DFT-r2SCAN gives GdCl3 (R-3c) a heat of formation of -2.6 eV per atom. In experiments on GdCl3 (P63/m), the formation enthalpy is -241 kcal/mol, or -2.61 eV/atom (298 K, critical evaluation of experiments).

DFT-PBE gives tungsten(IV) selenide (P31m) a heat of formation of -0.4 eV per atom. Measurements on WSe2 (P63/mmc) find a formation enthalpy of -185.3 kJ/mol (298 K).

DFT-r2SCAN gives Ba3Am2O5Te (Pmmm) a heat of formation of -2.8 eV per atom.

r²SCAN+rVV10 predicts that LuYAg2Se4 (Imma) has a heat of formation of -1.4 eV per atom.

DFT-r2SCAN predicts that Ta4BP (I422) has a heat of formation of -0.7 eV per atom.

r²SCAN+rVV10 predicts that LiTl2WCl6 (Fm-3m) has a heat of formation of -1.3 eV per atom.

DFT-PBE gives Sr3SbTe2 (P63/mcm) (spin-restricted) a heat of formation of -1.4 eV per atom.

r²SCAN+U+rVV10 predicts that Fe2OF4·4H2O (Immm) has a heat of formation of -1.5 eV per atom.

r²SCAN+D4 predicts that rock-salt scandium monosulphide (Fm-3m) has a heat of formation of -2.2 eV per atom. In experiments on ScS (Fm-3m), the formation enthalpy is -413 kJ/mol (powder, 298 K, mass-loss Knudsen effusion).

DFT-r2SCAN predicts that Pd5Cu10Sn3 (I4mm) has a heat of formation of -0.1 eV per atom.

r²SCAN+rVV10 predicts that KSrCl3 (Pnma) has a heat of formation of -2.6 eV per atom.

r²SCAN+rVV10 gives Mo2Cl3F3 (Cmcm) a heat of formation of -1.9 eV per atom.

r²SCAN+rVV10 predicts that NH4VHCl2 (Cmcm) has a heat of formation of -0.8 eV per atom.

r²SCAN+rVV10 gives K2PdBr3F3 (R3m) a heat of formation of -1.7 eV per atom.

DFT-r2SCAN predicts that CaBi2 (Cmmm) has a heat of formation of -0.6 eV per atom.

r²SCAN+U gives Na2NiF5 (Immm) a heat of formation of -2.5 eV per atom.

DFT-r2SCAN predicts that HfZrB8 (Amm2) has a heat of formation of -0.5 eV per atom.

DFT-r2SCAN gives SrV2F6 (Fddd) a heat of formation of -3.4 eV per atom.

DFT-r2SCAN gives SrRh4Si4 (P42/nmc) a heat of formation of -0.8 eV per atom.

DFT-r2SCAN gives strontium gallium tantalate (I4/m) a heat of formation of -3.1 eV per atom.

DFT-PBE gives nickelic oxide (Pbcn) a heat of formation of -0.7 eV per atom. Measurements on Ni2O3 (phase not stated) find a formation enthalpy of -489.5 kJ/mol.

r²SCAN+U gives LiMnCl3 (C2/m) a heat of formation of -1.8 eV per atom.

r²SCANh gives GaAl2P3 (P-4m2) a heat of formation of -0.7 eV per atom.

DFT-r2SCAN gives RaB2C2 (P4/mbm) a heat of formation of -0.2 eV per atom.

r²SCAN+rVV10 gives BaZn(BF4)F3 (P21/m) a heat of formation of -3.3 eV per atom.

DFT-PBE predicts that Th2O(AsO4)2 (C2/m) has a heat of formation of -2.5 eV per atom.

DFT-r2SCAN predicts that Li2TlCuF6 (R-3) has a heat of formation of -2.4 eV per atom.

DFT-PBEsol gives Ti4Nb13 (I4/m) a heat of formation of 0.0 eV per atom.

DFT-r2SCAN predicts that GaVO4 (Pnc2) (no spin) has a heat of formation of -2.3 eV per atom.

r²SCAN+rVV10 gives Sr2CaBr6 (P21/c) a heat of formation of -2.4 eV per atom.

DFT-r2SCAN gives CaPd3Ga2 (Imma) (spin-restricted) a heat of formation of -0.8 eV per atom.

r²SCAN+U gives Ba2VO(AsO4)2 (P21) a heat of formation of -2.4 eV per atom.